When ordered CdSe₀.₅Te₀.₅ in P3m1 is calculated with revPBE, the calculated direct band gap is 0.280 eV.

We ran GW (G0W0 from PBE) on BN in P6̄m2 (uniaxial strain ε = +3% along [112̄0]) and found that its calculated direct band gap is 5.913 eV. Experimentally, BN (hexagonal (layered), P63/mmc) has a smallest direct gap of 6.42 eV (film, 300 K, photocurrent excitation spectroscopy).

We ran PBE0 on spinel MgLu₂Se₄ and found that its calculated direct band gap is 3.063 eV.

When β-Ge₃N₄ (uniaxial strain ε = +3.6% along [11̄00]) is calculated with HSE06@PBE, the calculated direct band gap is 3.345 eV.

We ran rSCAN on TiGeSi₂O₈ in P3m1 and found that its calculated direct band gap is 5.103 eV.

We ran r²SCAN on Cs₂HgBr₄ in P2₁ (constrained to the Cs₂HgI₄ lattice) and found that its calculated direct band gap is 3.284 eV.

When 1T-HfSe2 in P-3m1 is calculated with PBE0, the calculated direct band gap is 2.809 eV. Experiment gives it a smallest direct gap of 2.02 eV (1T, reflectivity).

When ordered Hf₀.₅Zr₀.₅O₂ in Cmmm (-1% (001) biaxial strain) is calculated with GGA-PBEsol, the calculated direct band gap is 3.690 eV.

We ran HSE06@PBE on defect chalcopyrite CdIn₂Te₄ and found that its calculated direct band gap is 1.509 eV. Measurements on CdIn2Te4 (I-4) find a smallest direct gap of 1.25 eV.

We ran HSE06@PBE on Ba₄GaTaO₈ in C2/m (uniaxial strain ε = +1.2% along [100]) and found that its calculated direct band gap is 5.004 eV.

We ran r2SCAN+D3(BJ) on ordered GaP₀.₅As₀.₅ in P3m1 and found that its calculated direct band gap is 1.093 eV. When GaP0.5As0.5 (alloy, F-43m) is measured, the smallest direct gap is 2.04 eV (polycrystal, 1e+17 carriers per cm³, 300 K, electroreflectance).

We ran r²SCAN on ordered In₀.₇₅Al₀.₂₅N in Pm and found that its calculated direct band gap is 0.742 eV.